r²SCAN run on Cd2PCl2 (P21/c) finished: atomic volume = 24.3 Å3/atom; vs measured: volume = 23.90 Å³/atom (diffraction)
r²SCAN+rVV10 run on defect chalcopyrite Al₂HgSe₄ (I4̄), (1 0 0) facet finished: depth of the valence band maximum below the vacuum level in semilocal DFT = 6.82 eV, depth of the conduction band minimum below the vacuum level in semilocal DFT = 4.91 eV
HSE run on CrUO5(SO4) (P21/c) finished: calculated lowest direct bandgap = 3.87 eV
r²SCAN, against HSE06's band edges run on Li₂MgO₂ (P3̄m1), missing oxygen atom (V_O) finished: defect donor level below the conduction band edge = 2.95 eV, acceptor ionisation energy (E_A − E_V) = 6.81 eV, depth of the defect's deepest level from the nearer band edge = 2.95 eV
HSE run on K₄MoO₅ (P1̄) finished: calculated lowest direct bandgap = 4.35 eV
r²SCAN run on Li₃Mg₂O₆Ta (C2/m) finished: atomic volume = 9.4 Å3/atom
r²SCAN+rVV10 run on barium cyanamide (R3̄m) finished: formation energy from the elements = -0.95 eV per atom; vs measured: BaCN2 (phase not stated): formation enthalpy = -63.8 kcal/mol (298 K)
the study of a defect (r²SCAN, against HSE06's band edges) run on B₂O₁₀Rb₂Si₃ (I2₁2₁2₁), fluorine on the oxygen site (F_O) finished: energy of formation of the defect with the Fermi energy at the gap centre, in the growth limit that favours it = 0.41 eV
r²SCAN run on Na7B3N3Cl7 (Pmm2) finished: atomic volume = 19.1 Å3/atom
HSE06 configuration-coordinate curves, with band edges from PBE+U shifted to HSE06 run on (Ba, O) defect pair in the Al₁Ga₁₈In₁₇N₃₆ layer (d = 8 nm) finished: electron capture barrier = 0.180 eV
HSE06 defect energies with mass action run on tantalum-doped MoS₂ containing 25 mol% WS₂, with a dopant concentration of 10^20.6 cm⁻³, after growth in 10^−4 bar of hydrogen at 1100 °C and anion share 0.6 followed by annealing at 675 °C (remark: hydrogen from H2 or its compound with the anion, whichever gives it the lower chemical potential; in holes, at the solubility limit) finished: log₁₀ of the upper limit on doping in cm⁻³ = 20.77
Quantum ESPRESSO (PBE) run on 9 µm thick 2H-Al₃GaN₄ layer with a doping concentration of 2 × 10¹⁵ cm⁻³ finished: V_(BR) = 3020 V, E_max at breakdown = 3.55 MV/cm, log10 of the tunneling current at the breakdown voltage = -8.33 A/cm², electric field for an electron ionisation coefficient of 10⁴ cm⁻¹ = 5.21 MV/cm, electron drift velocity v_d at breakdown = 1.02 10⁷ cm/s
r²SCAN+rVV10 run on CaYCuBr6 (C2) (remark: without LO-TO splitting) finished: top zone-centre optical mode = 238 cm-1
r²SCAN run on LiMgPd (Amm2), without spin polarization finished: ρ = 4.80 g/cm^3, E_coh = 2.94 eV per atom, electronic density of states at the Fermi level N(E_F) = 0.296 per eV per atom
GGA-PBE run on cuprostibite (dicopper antimonide), (0 0 1) facet finished: specific surface energy = 0.42 J/m²
r²SCAN (on a learned potential's structures, which DFT didn't relax again where its forces were small, with any size correction from that potential's own relaxations) run on Be₂O₇SiY₂ (P2₁), ion: Cu, by: interstitial, directions: 1 finished: Cu interstitial migration barrier = 1.59 eV